We ran DFT (PBEsol) on C in Fd-3m (-0.5% uniaxial strain along [110]) and found that its calculated band gap is 3.99 eV. Experiment gives unstrained C (diamond, Fd-3m) a band gap of 5.5 eV.
We ran HSE06 hybrid DFT on Ba$_4$Hf$_3$O$_{12}$Zr in P4/mmm, #123 and found that its calculated band gap is 4.85 eV.